{"formula": "full-Heusler MnCo₂Al", "case": "(110) in-plane biaxial strain of +1.6%", "xc": "DFT (PBEsol)", "ρ_calc [g/cc]": 7.298, "average nearest-neighbor distance [angstrom]": 2.432, "distance from aluminum to the closest atom in its first coordination shell [angstrom]": 2.434, "maximum distance from Al to its first-shell neighbors [angstrom]": 2.473, "strain along the (110) plane normal [%]": -0.962}
{"formula": "Co2 Fe1 Ni1 Pt4", "sg": "P2/m", "case": "(100)-plane biaxial strain: +1%, cell clamped out of plane", "xc": "DFT (PBEsol)", "average nearest-neighbor distance [angstrom]": 2.633, "distance from nickel to the closest atom in its first coordination shell [angstrom]": 2.635, "maximum distance from Ni to its first-shell neighbors [angstrom]": 2.698}
{"formula": "Al1 As3 Ga2", "sg": "I-4m2", "xc": "GFN1-xTB (tight binding)", "remark": "without LO-TO splitting", "ω_max(Γ) [cm^-1]": 334}
{"formula": "In4 O9 Sr3", "sg": "R32", "xc": "SevenNet-l3i5 (machine-learned potential)", "remark": "without LO-TO splitting", "ω_max(Γ) [cm^-1]": 608}
{"formula": "Ge2 Hf3 Nb3 Si1", "sg": "P-62m", "case": "in the Ti₃Nb₃Ge₂Si lattice", "xc": "DFT (r2SCAN)", "DOS within ~0.2 eV of EF [states/eV per atom]": 0.410}
{"formula": "Ge1 Sc4 Se7", "sg": "P-3m1", "xc": "r2SCAN+rVV10", "calculated E_gap [eV]": 1.17}
{"formula": "Ag1 Pt3 Rh4", "sg": "P2/m", "xc": "PET-OMat-S (machine-learned potential)", "polycrystalline shear modulus in the Voigt-Reuss-Hill approximation [GPa]": 86.85, "polycrystalline Young's modulus (Hill) [GPa]": 229.5, "Poisson's ratio from the Hill-averaged bulk and shear moduli": 0.321, "polycrystalline P-wave velocity [km s⁻¹]": 4.649, "aggregate shear-wave velocity VS [km s⁻¹]": 2.387, "elastic Debye temperature θD [K]": 322.4}
{"formula": "Ag2 As2 Au1 K3", "sg": "P2₁/m", "xc": "hybrid DFT (HSE06)", "V/N [Å3/atom]": 28.5}
{"formula": "Au4 Cu1 Ga2 Mn1", "sg": "P4/mmm", "xc": "DFT (LDA)", "remark": "not the ground state", "DOS within ~0.2 eV of EF [states/eV per atom]": 0.341, "spin polarisation near the Fermi level [%]": -5.86, "largest atomic spin magnetic moment [μB]": 3.479}
{"formula": "Al2 Cd2 Se3 Te2", "sg": "P-3m1", "case": "(0001) in-plane biaxial strain of -3%", "xc": "HSE06+D3", "V/N [Å3/atom]": 26.2}
{"formula": "Au1 Cu1 Mg3 Y2", "sg": "C2", "case": "ordered C2 structure", "xc": "hybrid DFT (HSE06)", "DOS within ~0.4 eV of EF [states/eV per atom]": 0.494}
{"formula": "Fe1 Si2 Ti2", "sg": "P4/mbm", "case": "(100) in-plane biaxial strain of +1%", "xc": "BEEF-vdW", "magnetization M [Bohr magnetons per atom]": 0.18}
{"formula": "Ga2 Ir1 Ti5", "sg": "I4/mmm", "xc": "MACE-MPA-0 (machine-learned potential)", "remark": "without LO-TO splitting", "ω_max(Γ) [cm^-1]": 236}
{"formula": "La1 Mg2 O6 Ta1", "sg": "R-3", "case": "under uniaxial strain of +1% in the [11-20] direction", "xc": "PET-MAD-S 1.6 (machine-learned potential)", "elastic strain energy [meV/atom]": 0.878, "uniaxial stress (tension positive) [GPa]": 2.175}
{"formula": "Cu1 Mn1 Ni6", "sg": "P4/mmm", "xc": "HSE12", "calculated E_gap [eV]": 0.00}
{"formula": "magnesium metavanadate (MgV₂O₆)", "sg": "P-31m", "xc": "hybrid DFT (HSE06)", "V/N [Å3/atom]": 10.1, "experiment": "MgV2O6 (C2/m): volume 11.28 Å³/atom (diffraction)"}
{"formula": "Pt5NiPdSi2", "sg": "I-4m2", "xc": "DFT (PBEsol)", "E_f [eV/atom]": -0.35}
{"formula": "Ge5 Si1 V2 W1", "sg": "P1", "case": "uniaxially strained by -3.6% along [010], zero transverse strain", "xc": "DFT (PBEsol)", "DOS within ~0.2 eV of EF [states/eV per atom]": 0.506, "elastic strain energy [meV/atom]": 20.07, "uniaxial stress (tension positive) [GPa]": -13.20}
{"formula": "Au1 Bi1 Sr1", "sg": "P4/nmm", "xc": "TM", "remark": "doubtful: it includes the strain energy of another functional's geometry", "E_f [eV/atom]": -0.60}
{"formula": "Cd5 Se3 Te4 Zn2", "sg": "R3m", "xc": "Stillinger-Weber (force field)", "C44 [GPa]": 21.98, "Poisson's ratio from the Hill-averaged bulk and shear moduli": 0.292, "polycrystalline P-wave velocity [km s⁻¹]": 3.765, "aggregate shear-wave velocity VS [km s⁻¹]": 2.040, "elastic Debye temperature θD [K]": 219.1}
{"formula": "Be1 Hg2 Se1 Te2", "sg": "P3m1", "xc": "DFT (r2SCAN)", "E_f [eV/atom]": -0.19}
{"formula": "BaSrSe2O8", "sg": "P-3m1", "case": "on the lattice of BaSrS2O8", "xc": "DFT (r2SCAN)", "C33 [GPa]": 111.5, "C44 [GPa]": 27.07, "Poisson's ratio from the Hill-averaged bulk and shear moduli": 0.392, "polycrystalline P-wave velocity [km s⁻¹]": 4.946, "aggregate shear-wave velocity VS [km s⁻¹]": 2.083, "elastic Debye temperature θD [K]": 273.2}
{"formula": "In1 Mn2 Pt1", "sg": "F-43m", "xc": "SOGGA", "magnetization M [Bohr magnetons per atom]": 0.09, "experiment": "In1 Mn2 Pt1 (inverse tetragonal Heusler, I-4m2): saturation moment per atom 0.4 μB (1.8 K, magnetometry)"}
{"formula": "C4 Nb2 Si1 Ta1", "sg": "P3m1", "case": "P3m1 site ordering, fraction of unlike pairs = 40%", "xc": "DFT (PBEsol)", "V/N [Å3/atom]": 13.0}
{"formula": "Ge6 Mo2 Nb1 Pt2", "sg": "Cm", "xc": "DFT (PBEsol)", "V/N [Å3/atom]": 15.6}
{"formula": "S4 Zr5", "sg": "I4/m", "case": "(001) in-plane biaxial strain of +0.75%", "xc": "SevenNet-l3i5 (machine-learned potential)", "V/N [Å3/atom]": 21.4}
{"formula": "kesterite-type copper cadmium tin selenide", "xc": "SCAN0", "calculated E_gap [eV]": 1.26, "experiment": "Cu2CdSnSe4 (I-42m): band gap 0.89 eV"}
{"formula": "Co7 Fe1", "sg": "Fmmm", "xc": "MEAM (force field)", "B0 [GPa]": 204}
{"formula": "ScHfSb", "sg": "P4/nmm", "xc": "hybrid DFT (HSE06)", "DOS within ~0.2 eV of EF [states/eV per atom]": 0.571}
{"formula": "Fe2 O4 Yb1", "sg": "C2/m", "xc": "DFT (r2SCAN)", "remark": "4f moments left out", "largest atomic spin magnetic moment [μB]": 3.933}
{"formula": "chromous phosphide (Cr₃P₂)", "sg": "P4/mbm", "xc": "TM", "remark": "doubtful: it includes the strain energy of another functional's geometry", "E_f [eV/atom]": -0.31}
{"formula": "uranium boron carbide (UBC)", "sg": "Cmcm", "case": "(001) in-plane biaxial strain of +2.4%", "xc": "PET-OMat-S (machine-learned potential)", "remark": "without LO-TO splitting", "ω_max(Γ) [cm^-1]": 906}